Relaxed structures from a DFT study of Re on Ge's site in GeSe2 (I-42d)

They can include metastable forms and reference structures, such as a clean host or a free molecule. Learned potentials proposed many of the starting structures, and made any amorphous part.

A periodic cell (Ge15ReSe32, charge +3), relaxed in r2SCAN+rVV10 with forces of up to 0.24 eV/Å left:
48
Lattice="-11.5864 0 0 0 -11.5864 0 -5.7932 -5.7932 9.6418" pbc="T T T"
Re -11.566 -11.585 0.017
Ge -5.794 -0.017 0.015
Se -1.466 -7.276 1.144
Se -10.112 -4.309 1.123
Se -10.187 -10.164 1.207
Se -4.343 -10.151 1.192
Se -7.252 -7.264 1.2
Se -4.383 -4.353 1.211
Se -7.261 -1.438 1.197
Se -1.37 -1.402 1.214
Ge -5.792 -8.688 2.391
Ge -5.816 -2.893 2.401
Ge -11.662 -8.586 2.509
Ge -11.506 -3.024 2.493
Se -13.112 -4.381 3.538
Se -4.335 -13.012 3.567
Se -7.254 -10.13 3.592
Se -4.325 -7.251 3.584
Se -10.146 -7.203 3.645
Se -7.266 -4.328 3.613
Se -10.176 -13.057 3.673
Se -13 -10.141 3.663
Ge -2.902 -14.453 4.774
Ge -8.662 -8.688 4.823
Ge -2.913 -8.696 4.813
Ge -8.673 -14.476 4.856
Se -4.332 -4.374 5.94
Se -13.044 -13.06 6.024
Se -10.11 -10.119 6.028
Se -12.998 -7.287 6.048
Se -7.228 -7.184 5.983
Se -7.241 -13.071 6.09
Se -4.351 -10.103 6.056
Se -10.169 -4.32 6.059
Ge -14.361 -5.702 7.102
Ge -14.489 -11.598 7.222
Ge -8.778 -5.861 7.167
Ge -8.689 -11.574 7.254
Se -15.945 -13.051 8.418
Se -10.133 -13.014 8.445
Se -13.044 -10.154 8.419
Se -7.218 -10.119 8.43
Se -15.965 -7.154 8.435
Se -7.184 -15.991 8.462
Se -13.059 -15.918 8.49
Se -10.074 -7.277 8.51
Ge -11.613 -11.59 9.638
Ge -5.789 -11.59 9.603

A periodic cell (Ge15ReSe32, charge +1), relaxed in r2SCAN+rVV10 with forces of up to 0.25 eV/Å left:
48
Lattice="-11.5864 0 0 0 -11.5864 0 -5.7932 -5.7932 9.6418" pbc="T T T"
Ge -5.801 -11.58 0.026
Ge -5.795 -5.791 0.004
Re -0.003 -0.006 0.003
Se -10.122 -4.338 1.149
Se -4.335 -10.154 1.221
Se -7.229 -7.257 1.198
Se -1.461 -7.241 1.157
Se -4.362 -4.339 1.212
Se -7.255 -1.437 1.215
Se -1.406 -1.399 1.226
Se -10.193 -10.226 1.253
Ge -5.781 -8.687 2.408
Ge -11.618 -8.609 2.449
Ge -11.558 -2.98 2.433
Ge -5.801 -2.886 2.41
Se -10.151 -13.079 3.631
Se -4.312 -13.033 3.582
Se -7.234 -10.123 3.614
Se -4.337 -7.253 3.621
Se -10.108 -7.208 3.602
Se -13.052 -4.374 3.608
Se -7.223 -4.327 3.644
Se -13.009 -10.106 3.655
Ge -8.687 -14.489 4.845
Ge -14.487 -8.689 4.84
Ge -8.7 -8.689 4.803
Ge -2.885 -2.888 4.801
Se -13.032 -13.036 6.013
Se -7.245 -13.048 6.048
Se -10.134 -10.139 6.008
Se -4.34 -10.133 6.05
Se -12.996 -7.266 6.017
Se -7.288 -7.208 5.994
Se -4.311 -4.362 5.981
Se -10.186 -4.303 6.035
Ge -14.48 -11.604 7.228
Ge -8.687 -11.567 7.227
Ge -14.4 -5.766 7.179
Ge -8.784 -5.813 7.191
Se -7.18 -15.987 8.413
Se -15.942 -13.048 8.422
Se -10.125 -13.007 8.438
Se -13.04 -10.161 8.433
Se -7.219 -10.125 8.417
Se -16.015 -7.177 8.363
Se -13.051 -15.92 8.484
Se -10.147 -7.246 8.475
Ge -5.788 -11.587 9.613

A periodic cell (Ge15ReSe32, charge +1, atomic moments summing to 1.7 μB), relaxed in r2SCAN+rVV10:
48
Lattice="-11.5864 0 0 0 -11.5864 0 -5.7932 -5.7932 9.6418" pbc="T T T"
Ge -5.798 -11.583 0.001
Re -0.003 -0.01 -0.001
Se -10.172 -10.122 1.151
Se -4.352 -10.15 1.208
Se -1.439 -7.256 1.183
Se -7.223 -7.25 1.206
Se -10.144 -4.336 1.18
Se -4.368 -4.34 1.208
Se -1.426 -1.474 1.159
Se -7.237 -1.44 1.203
Ge -5.785 -8.69 2.415
Ge -11.579 -2.96 2.449
Ge -5.799 -2.887 2.415
Ge -11.599 -8.638 2.46
Se -10.153 -13.048 3.606
Se -4.327 -13.019 3.588
Se -13.006 -10.137 3.63
Se -7.243 -10.129 3.615
Se -10.133 -7.214 3.633
Se -4.327 -7.25 3.608
Se -13.069 -4.378 3.61
Se -7.241 -4.331 3.621
Ge -8.685 -14.468 4.819
Ge -8.68 -8.684 4.818
Ge -2.891 -8.7 4.814
Ge -2.907 -2.89 4.798
Se -13.048 -13.053 6.023
Se -10.118 -10.132 6.022
Se -4.329 -10.134 6.032
Se -13.01 -7.263 6.016
Se -7.258 -7.21 6.014
Se -4.327 -4.359 6.005
Se -10.158 -4.311 6.017
Se -7.251 -13.054 6.055
Ge -14.482 -11.601 7.231
Ge -8.688 -11.577 7.24
Ge -14.423 -5.775 7.179
Ge -8.747 -5.796 7.191
Se -15.943 -13.043 8.425
Se -10.134 -13.018 8.438
Se -13.042 -10.152 8.429
Se -7.229 -10.133 8.431
Se -7.262 -15.956 8.502
Se -13.046 -15.925 8.45
Se -15.917 -7.207 8.466
Se -10.125 -7.236 8.452
Ge -11.591 -11.582 9.637
Ge -5.791 -11.589 9.622

A periodic cell (Ge15ReSe32, charge -1), relaxed in r2SCAN+rVV10 with forces of up to 0.14 eV/Å left:
48
Lattice="-11.5864 0 0 0 -11.5864 0 -5.7932 -5.7932 9.6418" pbc="T T T"
Ge -5.803 -11.584 0.03
Ge -11.555 -5.836 0.017
Ge -5.73 -5.805 0.023
Re -11.495 -0.243 0.321
Se -1.697 -1.758 0.727
Se -4.329 -10.166 1.238
Se -10.074 -9.977 1.197
Se -4.294 -4.322 1.178
Se -7.178 -7.237 1.258
Se -1.45 -7.192 1.261
Se -10.23 -4.36 1.297
Se -7.195 -1.444 1.291
Ge -11.936 -2.997 2.255
Ge -11.532 -8.599 2.442
Ge -5.749 -8.695 2.456
Ge -5.742 -2.93 2.454
Se -10.771 -12.518 2.598
Se -4.211 -13.048 3.565
Se -12.961 -10.104 3.647
Se -4.297 -7.246 3.638
Se -7.165 -10.114 3.705
Se -10.122 -7.201 3.748
Se -7.099 -4.313 3.738
Se -13.006 -4.415 3.826
Ge -8.806 -14.275 4.54
Ge -14.436 -8.684 4.843
Ge -14.505 -14.515 4.884
Ge -8.662 -8.684 4.882
Se -10.044 -10.286 5.979
Se -4.291 -10.153 6.039
Se -10.005 -4.306 5.971
Se -7.219 -13.265 6.14
Se -13.03 -13.084 6.091
Se -13.011 -7.245 6.077
Se -4.369 -4.367 6.09
Se -7.253 -7.279 6.154
Ge -8.581 -11.708 7.208
Ge -14.438 -11.583 7.272
Ge -14.452 -5.778 7.273
Ge -8.667 -5.696 7.292
Se -10.123 -13.054 8.443
Se -7.172 -10.213 8.393
Se -10.23 -7.193 8.356
Se -13.071 -15.911 8.526
Se -15.856 -13.051 8.483
Se -13.016 -10.153 8.511
Se -15.889 -7.25 8.528
Se -7.108 -16.108 8.761

A periodic cell (Ge15ReSe32, charge -1, atomic moments summing to 1.7 μB), relaxed in r2SCAN+rVV10:
48
Lattice="-11.5864 0 0 0 -11.5864 0 -5.7932 -5.7932 9.6418" pbc="T T T"
Ge -5.731 -5.797 0.008
Ge -5.813 -11.597 0.057
Ge -11.537 -5.837 0.051
Re -11.476 -0.243 0.397
Se -1.714 -1.821 0.662
Se -10.101 -9.844 0.964
Se -4.326 -10.176 1.243
Se -7.188 -7.236 1.221
Se -4.293 -4.332 1.176
Se -1.406 -7.24 1.285
Se -10.234 -4.335 1.332
Se -7.214 -1.454 1.317
Ge -11.94 -2.931 2.252
Ge -5.767 -8.697 2.425
Ge -11.495 -8.656 2.47
Ge -5.745 -2.948 2.454
Se -10.774 -12.489 2.665
Se -4.233 -13.053 3.573
Se -7.221 -10.109 3.65
Se -4.326 -7.244 3.616
Se -12.968 -10.127 3.659
Se -7.094 -4.335 3.74
Se -10.138 -7.22 3.784
Se -13.005 -4.375 3.801
Ge -8.796 -14.309 4.556
Ge -14.442 -8.666 4.815
Ge -14.514 -14.505 4.893
Ge -8.654 -8.692 4.907
Se -10.034 -10.288 6.011
Se -4.297 -10.109 6.035
Se -13.011 -7.213 6.024
Se -9.982 -4.33 6.008
Se -7.199 -13.266 6.115
Se -13.035 -13.073 6.09
Se -4.363 -4.36 6.118
Se -7.232 -7.303 6.185
Ge -8.564 -11.736 7.208
Ge -14.436 -11.543 7.253
Ge -14.439 -5.779 7.288
Ge -8.67 -5.75 7.323
Se -10.121 -13.06 8.442
Se -7.169 -10.245 8.416
Se -10.268 -7.21 8.363
Se -13.052 -15.912 8.531
Se -15.816 -13.014 8.493
Se -12.988 -10.126 8.478
Se -15.897 -7.219 8.546
Se -7.132 -16.143 8.741

A periodic cell (Ge15ReSe32, charge -3), relaxed in r2SCAN+rVV10 with forces of up to 0.17 eV/Å left:
48
Lattice="-11.5864 0 0 0 -11.5864 0 -5.7932 -5.7932 9.6418" pbc="T T T"
Ge -11.559 -5.813 0.113
Re -11.538 -0.342 0.451
Se -1.839 -1.79 0.772
Se -10.134 -9.794 0.873
Se -4.296 -10.181 1.215
Se -7.153 -7.244 1.165
Se -4.28 -4.328 1.151
Se -1.45 -7.171 1.349
Se -7.165 -1.449 1.294
Se -10.345 -4.317 1.457
Ge -11.487 -8.682 2.394
Ge -5.74 -8.703 2.387
Ge -12.1 -2.9 2.395
Ge -5.731 -2.955 2.455
Se -10.797 -12.462 2.647
Se -4.241 -13.085 3.616
Se -12.988 -10.173 3.576
Se -7.196 -10.121 3.605
Se -4.318 -7.258 3.596
Se -10.09 -7.224 3.696
Se -7.071 -4.367 3.711
Se -13.075 -4.442 3.974
Ge -8.757 -14.298 4.529
Ge -14.4 -8.698 4.761
Ge -8.623 -8.671 4.84
Ge -14.582 -14.557 5.001
Se -12.927 -7.297 5.894
Se -9.99 -10.253 5.982
Se -4.311 -10.066 6.018
Se -9.936 -4.305 5.999
Se -7.142 -13.202 6.091
Se -13.106 -13.028 6.112
Se -7.229 -7.283 6.134
Se -4.39 -4.335 6.298
Ge -8.514 -11.696 7.183
Ge -14.484 -11.488 7.285
Ge -14.438 -5.944 7.303
Ge -8.632 -5.71 7.337
Se -10.266 -7.222 8.3
Se -10.089 -13.034 8.397
Se -7.136 -10.217 8.412
Se -13.031 -15.952 8.483
Se -12.958 -10.086 8.46
Se -15.788 -12.978 8.582
Se -7.075 -16.144 8.694
Se -15.961 -7.307 8.693
Ge -11.505 -11.576 9.609
Ge -11.575 -5.798 9.639

A periodic cell (Ge15ReSe32, charge -3, atomic moments summing to 1.7 μB), relaxed in r2SCAN+rVV10 with forces of up to 0.13 eV/Å left:
48
Lattice="-11.5864 0 0 0 -11.5864 0 -5.7932 -5.7932 9.6418" pbc="T T T"
Ge -5.794 -0.048 0.015
Ge -11.56 -5.815 0.073
Re -11.603 -11.784 0.436
Se -1.82 -1.759 0.779
Se -10.084 -9.826 1.015
Se -4.253 -4.335 1.139
Se -4.306 -10.189 1.203
Se -7.164 -7.25 1.179
Se -1.471 -7.177 1.291
Se -10.285 -4.311 1.35
Se -7.187 -1.49 1.3
Ge -11.986 -2.868 2.294
Ge -5.753 -8.723 2.389
Ge -11.498 -8.624 2.394
Ge -5.721 -2.983 2.451
Se -10.711 -12.505 2.65
Se -4.263 -13.105 3.637
Se -12.95 -10.131 3.602
Se -7.204 -10.129 3.62
Se -4.332 -7.267 3.601
Se -7.048 -4.391 3.718
Se -10.153 -7.219 3.785
Se -13.012 -4.377 3.886
Ge -8.722 -14.292 4.55
Ge -14.431 -8.697 4.783
Ge -8.648 -8.692 4.86
Ge -14.524 -14.545 4.973
Se -10.005 -10.305 5.974
Se -4.31 -10.113 6.016
Se -13.066 -7.234 6.019
Se -9.987 -4.322 5.96
Se -7.094 -13.211 6.136
Se -13.053 -13.037 6.112
Se -7.237 -7.311 6.134
Se -4.392 -4.328 6.234
Ge -8.501 -11.715 7.181
Ge -14.467 -11.53 7.277
Ge -8.654 -5.703 7.269
Ge -14.541 -5.879 7.366
Se -10.238 -7.224 8.32
Se -10.085 -13.038 8.404
Se -7.157 -10.208 8.41
Se -13.046 -15.972 8.503
Se -12.97 -10.121 8.473
Se -7.139 -16.116 8.636
Se -15.797 -13.004 8.563
Se -15.926 -7.247 8.698
Ge -11.496 -11.59 9.627

A periodic cell (Ge15ReSe32, charge -2, atomic moments summing to 0.8 μB), relaxed in r2SCAN+rVV10 with forces of up to 0.20 eV/Å left:
48
Lattice="-11.5864 0 0 0 -11.5864 0 -5.7932 -5.7932 9.6418" pbc="T T T"
Ge -5.802 -0.02 0.033
Ge -11.553 -5.84 0.079
Re -11.512 -0.291 0.38
Se -1.761 -1.799 0.686
Se -10.096 -9.811 1.011
Se -4.268 -4.324 1.147
Se -4.311 -10.184 1.224
Se -7.161 -7.238 1.194
Se -1.464 -7.171 1.327
Se -7.19 -1.458 1.318
Se -10.285 -4.333 1.376
Ge -12.024 -2.937 2.298
Ge -5.747 -8.699 2.408
Ge -11.522 -8.645 2.423
Ge -5.724 -2.96 2.446
Se -10.804 -12.48 2.614
Se -4.208 -13.087 3.583
Se -12.976 -10.13 3.64
Se -7.191 -10.1 3.65
Se -4.314 -7.251 3.606
Se -7.066 -4.35 3.729
Se -10.146 -7.22 3.753
Se -13.003 -4.413 3.911
Ge -8.768 -14.293 4.531
Ge -14.441 -8.685 4.814
Ge -14.524 -14.541 4.946
Ge -8.651 -8.671 4.872
Se -10.01 -10.288 5.976
Se -4.323 -10.111 6.023
Se -13.013 -7.245 6.021
Se -9.971 -4.299 5.989
Se -7.154 -13.239 6.099
Se -13.072 -13.055 6.118
Se -7.243 -7.287 6.16
Se -4.384 -4.359 6.184
Ge -8.531 -11.721 7.18
Ge -14.475 -11.527 7.28
Ge -14.465 -5.834 7.307
Ge -8.655 -5.699 7.32
Se -10.274 -7.199 8.313
Se -10.103 -13.045 8.407
Se -7.145 -10.241 8.401
Se -13.065 -15.941 8.529
Se -12.978 -10.117 8.472
Se -15.795 -13.02 8.559
Se -15.894 -7.278 8.591
Se -7.081 -16.134 8.73
Ge -11.504 -11.583 9.625

A periodic cell (Ge15ReSe32, atomic moments summing to 0.9 μB), relaxed in r2SCAN+rVV10 with forces of up to 0.25 eV/Å left:
48
Lattice="-11.5864 0 0 0 -11.5864 0 -5.7932 -5.7932 9.6418" pbc="T T T"
Ge -5.795 -11.581 0.011
Ge -5.795 -5.793 0.005
Se -10.155 -10.16 1.184
Se -4.342 -10.153 1.224
Se -7.233 -7.257 1.198
Se -1.448 -7.23 1.198
Se -10.14 -4.349 1.183
Se -4.36 -4.335 1.204
Se -1.444 -1.461 1.172
Se -7.247 -1.437 1.21
Ge -5.787 -8.692 2.412
Ge -11.566 -8.639 2.427
Ge -11.605 -2.953 2.418
Ge -5.8 -2.884 2.41
Se -10.146 -13.06 3.582
Se -4.311 -13.049 3.594
Se -13.013 -10.119 3.608
Se -7.243 -10.112 3.629
Se -4.334 -7.263 3.618
Se -10.112 -7.204 3.632
Se -13.041 -4.381 3.645
Se -7.225 -4.324 3.636
Ge -8.709 -14.477 4.816
Ge -14.463 -8.701 4.818
Ge -8.688 -8.662 4.828
Ge -14.482 -2.915 4.822
Se -7.259 -13.054 6.039
Se -13.038 -13.038 6.014
Se -10.128 -10.135 6.011
Se -4.33 -10.131 6.033
Se -12.995 -7.26 5.986
Se -7.267 -7.21 6.037
Se -4.327 -4.352 6.033
Se -10.183 -4.31 6.003
Ge -14.483 -11.6 7.222
Ge -8.688 -11.574 7.224
Ge -14.425 -5.808 7.201
Ge -8.747 -5.76 7.208
Se -13.029 -15.935 8.448
Se -15.944 -13.037 8.418
Se -10.128 -13.011 8.441
Se -13.045 -10.161 8.44
Se -7.228 -10.142 8.424
Se -15.95 -7.218 8.421
Se -10.151 -7.226 8.436
Se -7.251 -15.94 8.484
Ge -5.792 -11.59 9.632
Re -5.801 -5.804 9.639

A periodic cell (Ge15ReSe32, charge +2, atomic moments summing to 0.8 μB), relaxed in r2SCAN+rVV10 with forces of up to 0.22 eV/Å left:
48
Lattice="-11.5864 0 0 0 -11.5864 0 -5.7932 -5.7932 9.6418" pbc="T T T"
Ge -5.806 -11.584 0.022
Ge -5.816 -5.793 0.005
Se -1.467 -7.248 1.148
Se -10.105 -4.311 1.124
Se -10.196 -10.192 1.224
Se -4.339 -10.149 1.202
Se -7.25 -7.258 1.204
Se -4.382 -4.337 1.206
Se -7.277 -1.428 1.197
Se -1.386 -1.395 1.216
Ge -5.79 -8.687 2.394
Ge -5.82 -2.877 2.394
Ge -11.649 -8.59 2.475
Ge -11.523 -2.995 2.45
Se -4.332 -13.015 3.565
Se -7.249 -10.122 3.602
Se -4.336 -7.255 3.603
Se -10.126 -7.213 3.617
Se -13.091 -4.361 3.551
Se -7.244 -4.317 3.626
Se -10.166 -13.062 3.651
Se -13.001 -10.118 3.659
Ge -8.685 -14.48 4.849
Ge -2.898 -14.452 4.777
Ge -8.689 -8.695 4.819
Ge -2.91 -8.69 4.83
Se -4.332 -4.359 5.945
Se -13.036 -13.039 6.005
Se -10.134 -10.138 6.016
Se -4.354 -10.123 6.041
Se -13 -7.276 6.04
Se -7.26 -7.198 5.988
Se -10.188 -4.311 6.039
Se -7.245 -13.07 6.078
Ge -14.384 -5.717 7.123
Ge -14.489 -11.603 7.213
Ge -8.692 -11.571 7.238
Ge -8.792 -5.84 7.166
Se -7.2 -15.98 8.428
Se -15.949 -13.043 8.416
Se -10.134 -13.004 8.445
Se -13.051 -10.166 8.423
Se -7.221 -10.123 8.42
Se -15.998 -7.147 8.375
Se -13.059 -15.913 8.478
Se -10.117 -7.252 8.496
Re -5.794 -17.37 9.636
Ge -5.785 -11.579 9.61

A periodic cell (Ge15ReSe32, charge -5), relaxed in r2SCAN+rVV10 with forces of up to 0.14 eV/Å left:
48
Lattice="-11.5864 0 0 0 -11.5864 0 -5.7932 -5.7932 9.6418" pbc="T T T"
Ge -5.945 -5.863 0.035
Ge -11.483 -5.649 0.221
Re -11.784 -11.305 0.432
Se -9.914 -9.867 0.787
Se -7.157 -1.401 0.903
Se -1.188 -1.935 1
Se -4.464 -4.309 1.051
Se -4.398 -10.124 1.323
Se -7.298 -7.25 1.368
Se -1.253 -7.237 1.36
Se -10.076 -4.428 1.585
Ge -5.833 -2.815 2.278
Ge -11.258 -8.746 2.387
Se -12.565 -10.705 2.668
Ge -5.816 -8.686 2.688
Ge -11.604 -2.933 2.95
Se -9.668 -12.621 3.327
Se -7.489 -10.382 3.397
Se -4.362 -13.049 3.531
Se -13.537 -4.662 3.534
Se -4.204 -7.127 3.57
Se -7.207 -4.17 3.624
Se -10.19 -7.394 4.038
Ge -14.2 -8.731 4.629
Ge -8.691 -14.174 4.724
Ge -3.073 -3.068 4.775
Ge -8.641 -8.969 4.914
Se -10.271 -4.02 5.717
Se -13.182 -13.047 5.829
Se -4.373 -9.993 5.939
Se -7.132 -7.594 5.991
Se -7.211 -13.202 6.311
Se -10.094 -10.288 6.257
Se -13.165 -7.199 6.265
Se -4.478 -4.21 6.297
Ge -8.458 -5.505 6.824
Ge -14.628 -11.553 7.042
Ge -14.587 -5.758 7.4
Ge -8.612 -11.675 7.485
Se -9.959 -6.97 8.143
Se -13.093 -10.248 8.318
Se -12.957 -15.84 8.383
Se -16.003 -12.896 8.415
Se -10.205 -13.103 8.587
Se -16.213 -6.969 8.612
Se -7.299 -10.07 8.742
Se -7.395 -15.835 8.864
Ge -11.424 -5.695 9.469

A periodic cell (Ge15ReSe32, charge -4, atomic moments summing to 0.8 μB), relaxed in r2SCAN+rVV10 with forces of up to 0.18 eV/Å left:
48
Lattice="-11.5864 0 0 0 -11.5864 0 -5.7932 -5.7932 9.6418" pbc="T T T"
Ge -5.932 -5.822 0.006
Ge -11.468 -5.701 0.17
Re -11.794 -11.403 0.457
Se -9.892 -9.94 0.846
Se -4.442 -4.303 1.043
Se -7.184 -1.39 0.96
Se -1.257 -1.887 1.149
Se -4.388 -10.113 1.3
Se -1.274 -7.263 1.3
Se -7.289 -7.243 1.32
Se -10.11 -4.392 1.512
Ge -11.294 -8.759 2.331
Ge -5.812 -2.811 2.28
Ge -5.796 -8.651 2.594
Se -12.565 -10.686 2.739
Ge -11.581 -2.993 3.014
Se -9.653 -12.638 3.371
Se -4.356 -13.046 3.548
Se -7.378 -10.263 3.49
Se -4.281 -7.157 3.611
Se -13.546 -4.677 3.554
Se -7.184 -4.181 3.61
Se -10.226 -7.364 3.925
Ge -14.235 -8.762 4.616
Ge -8.65 -14.195 4.715
Ge -3.067 -3.072 4.784
Ge -8.646 -8.84 4.896
Se -10.22 -4.126 5.654
Se -13.165 -13.064 5.848
Se -4.375 -10.039 5.937
Se -7.197 -7.374 5.989
Se -10.069 -10.2 6.235
Se -13.199 -7.226 6.242
Se -7.198 -13.211 6.332
Se -4.485 -4.228 6.288
Ge -8.555 -5.522 6.967
Ge -14.609 -11.569 7.052
Ge -8.623 -11.657 7.407
Ge -14.579 -5.751 7.385
Se -10.037 -7.017 8.199
Se -13.09 -10.22 8.302
Se -12.961 -15.825 8.377
Se -15.943 -12.953 8.428
Se -10.171 -13.058 8.562
Se -7.256 -10.142 8.63
Se -16.163 -6.98 8.627
Se -7.36 -15.861 8.891
Ge -11.481 -17.281 9.5

A periodic cell (Ge15ReSe32, charge -3), relaxed in r2SCAN+rVV10 with forces of up to 0.16 eV/Å left:
48
Lattice="-11.5864 0 0 0 -11.5864 0 -5.7932 -5.7932 9.6418" pbc="T T T"
Ge -5.808 -5.68 0.03
Se -10.133 -10.161 0.93
Se -4.353 -9.968 1.031
Se -1.272 -1.274 0.952
Se -1.48 -7.203 1.129
Se -7.281 -7.168 1.156
Se -10.216 -4.464 1.283
Se -4.343 -4.297 1.276
Se -7.111 -1.32 1.278
Ge -5.892 -8.705 2.342
Ge -11.51 -8.63 2.312
Ge -11.716 -2.842 2.307
Ge -5.658 -2.717 2.515
Se -13.083 -10.154 3.376
Se -10.111 -13.024 3.463
Se -4.386 -7.296 3.531
Se -4.161 -12.917 3.612
Se -7.38 -10.102 3.588
Se -10.137 -7.11 3.659
Se -7.138 -4.209 3.665
Se -13.062 -4.143 3.693
Ge -2.86 -8.749 4.658
Ge -8.739 -14.421 4.774
Ge -8.731 -8.578 4.812
Ge -14.617 -14.498 5.19
Se -12.978 -7.224 5.658
Se -10.186 -4.295 5.929
Se -7.314 -12.984 6.023
Se -12.978 -12.78 5.955
Se -10.171 -10.072 5.996
Se -7.248 -7.176 6.02
Se -4.312 -10.003 6.053
Se -4.913 -5.018 6.982
Ge -14.422 -11.471 7.212
Ge -8.721 -11.491 7.212
Ge -8.732 -5.692 7.225
Ge -14.473 -6.282 7.305
Se -13.074 -16.11 8.242
Se -15.937 -12.949 8.32
Se -10.235 -7.248 8.263
Se -7.223 -10.065 8.377
Se -10.142 -12.912 8.465
Se -13.072 -10.011 8.537
Se -7.612 -15.918 8.728
Se -15.562 -7.611 8.927
Re -17.084 -5.755 9.185
Ge -11.533 -5.75 9.542
Ge -5.831 -11.57 9.591

A periodic cell (Ge15ReSe32, charge -3, atomic moments summing to 1.7 μB), relaxed in r2SCAN+rVV10 with forces of up to 0.17 eV/Å left:
48
Lattice="-11.5864 0 0 0 -11.5864 0 -5.7932 -5.7932 9.6418" pbc="T T T"
Ge -5.803 -5.679 0.038
Se -10.14 -10.082 0.922
Se -4.352 -9.979 1.029
Se -1.309 -1.291 1.001
Se -1.449 -7.247 1.128
Se -7.283 -7.172 1.158
Se -10.219 -4.444 1.296
Se -4.325 -4.299 1.272
Se -7.114 -1.344 1.261
Ge -11.529 -8.727 2.277
Ge -5.877 -8.699 2.333
Ge -11.739 -2.851 2.357
Ge -5.644 -2.718 2.507
Se -13.071 -10.166 3.42
Se -10.104 -13.018 3.453
Se -4.364 -7.283 3.499
Se -4.163 -12.915 3.618
Se -7.317 -10.113 3.597
Se -10.161 -7.25 3.589
Se -13.065 -4.165 3.746
Se -7.13 -4.201 3.65
Ge -2.858 -8.715 4.67
Ge -8.735 -14.42 4.761
Ge -8.702 -8.626 4.83
Ge -14.6 -14.471 5.232
Se -13.018 -7.173 5.701
Se -12.951 -12.725 5.932
Se -10.194 -4.339 5.857
Se -7.302 -12.996 6.02
Se -10.166 -10.101 6.004
Se -4.306 -9.995 6.038
Se -7.239 -7.14 5.995
Se -4.915 -4.953 6.951
Ge -8.708 -11.513 7.22
Ge -14.41 -11.45 7.208
Ge -8.753 -5.694 7.194
Ge -14.519 -6.196 7.34
Se -13.083 -16.074 8.288
Se -15.904 -12.952 8.315
Se -10.23 -7.248 8.261
Se -7.218 -10.091 8.407
Se -10.13 -12.922 8.484
Se -7.61 -15.865 8.623
Se -13.075 -10.003 8.56
Se -15.606 -7.583 8.92
Re -5.619 -5.788 9.198
Ge -11.539 -5.755 9.544
Ge -5.795 -11.587 9.601

A periodic cell (Ge15ReSe32, charge -4, atomic moments summing to 0.8 μB), relaxed in r2SCAN+rVV10 with forces of up to 0.16 eV/Å left:
48
Lattice="-11.5864 0 0 0 -11.5864 0 -5.7932 -5.7932 9.6418" pbc="T T T"
Ge -0.106 -5.871 0.023
Ge -5.698 -5.643 0.059
Se -4.434 -9.915 0.874
Se -1.244 -1.296 0.854
Se -10.191 -10.064 1.059
Se -7.222 -7.157 1.088
Se -1.471 -7.309 1.24
Se -10.299 -4.475 1.3
Se -7.085 -1.359 1.337
Se -4.339 -4.307 1.401
Ge -5.894 -8.709 2.295
Ge -11.748 -2.828 2.337
Ge -11.628 -8.695 2.73
Ge -5.632 -2.696 2.8
Se -3.846 -12.503 3.347
Se -13.501 -10.613 3.274
Se -9.835 -7.019 3.435
Se -10.171 -13.034 3.524
Se -7.413 -4.371 3.504
Se -7.301 -10.115 3.591
Se -4.376 -7.411 3.562
Se -13.173 -4.006 3.755
Ge -2.954 -9.017 4.638
Ge -8.799 -2.952 4.743
Ge -8.649 -8.527 4.759
Ge -3.159 -14.156 5.064
Se -12.959 -7.484 5.48
Se -7.309 -13.06 5.913
Se -10.111 -10.047 5.913
Se -10.234 -4.31 6.044
Se -7.204 -7.203 6.101
Se -12.972 -12.798 6.157
Se -4.369 -10.016 6.245
Se -4.818 -5.009 6.99
Ge -8.678 -11.518 7.117
Ge -14.404 -6.378 7.21
Ge -8.732 -5.738 7.241
Ge -14.428 -11.467 7.361
Se -13.055 -16.212 8.158
Se -10.192 -7.299 8.316
Se -15.928 -12.988 8.436
Se -10.103 -12.896 8.38
Se -7.222 -10.138 8.383
Se -13.059 -9.997 8.643
Se -7.551 -15.919 8.661
Se -15.555 -7.574 8.955
Re -17.013 -5.715 9.212
Ge -11.578 -5.829 9.555

A periodic cell (Ge15ReSe32, charge -4, atomic moments summing to 2.5 μB), relaxed in r2SCAN+rVV10 with forces of up to 0.12 eV/Å left:
48
Lattice="-11.5864 0 0 0 -11.5864 0 -5.7932 -5.7932 9.6418" pbc="T T T"
Ge -0.106 -5.867 0.028
Ge -5.688 -5.642 0.068
Se -4.443 -9.916 0.872
Se -1.252 -1.355 0.944
Se -10.222 -10.071 0.986
Se -7.227 -7.149 1.101
Se -1.475 -7.297 1.252
Se -10.289 -4.479 1.306
Se -7.06 -1.413 1.343
Se -4.308 -4.328 1.408
Ge -5.887 -8.691 2.293
Ge -11.721 -2.852 2.386
Ge -11.606 -8.802 2.606
Ge -5.59 -2.719 2.841
Se -13.494 -10.576 3.297
Se -3.833 -12.434 3.369
Se -9.911 -7.109 3.439
Se -10.147 -13.02 3.508
Se -4.359 -7.396 3.547
Se -7.448 -4.375 3.469
Se -7.266 -10.109 3.594
Se -13.178 -3.995 3.789
Ge -2.975 -8.991 4.67
Ge -8.785 -2.943 4.728
Ge -8.653 -8.552 4.771
Ge -3.169 -14.103 5.068
Se -13.062 -7.42 5.65
Se -7.285 -13.069 5.908
Se -10.109 -10.084 5.901
Se -10.248 -4.3 6.012
Se -7.189 -7.177 6.069
Se -12.961 -12.774 6.166
Se -4.395 -10.045 6.227
Se -4.794 -4.976 6.845
Ge -8.67 -11.538 7.116
Ge -8.719 -5.698 7.185
Ge -14.483 -6.304 7.264
Ge -14.428 -11.454 7.368
Se -13.05 -16.225 8.181
Se -10.11 -7.249 8.347
Se -10.094 -12.905 8.388
Se -7.228 -10.143 8.373
Se -15.913 -12.981 8.455
Se -7.502 -15.879 8.628
Se -13.061 -9.994 8.668
Se -15.531 -7.616 8.911
Re -5.556 -5.776 9.13
Ge -11.577 -5.852 9.587
